Simulation summary

Task: estimate the r²SCAN+rVV10 result for Cr2VTe4 [C2/m, #12].
Answer: cell volume per atom 24.5 Å^3/atom

Task: estimate the r²SCAN+rVV10 result for In2SnSe [I-42d, #122].
Answer: cell volume per atom 32.6 Å^3/atom

Q: What does r²SCAN+rVV10 give for ZnRh2O4 [Fd-3m, #227]?
A: The cell volume per atom is 10.9 Å^3/atom.
Measurements on it find a volume of 11.12 Å³/atom (diffraction).

Task: estimate the r2SCAN meta-GGA result for Co2N [Pnnm, #58].
Answer: cell volume per atom 9.2 Å^3/atom
Experiment gives it a volume of 9.52 Å³/atom (diffraction).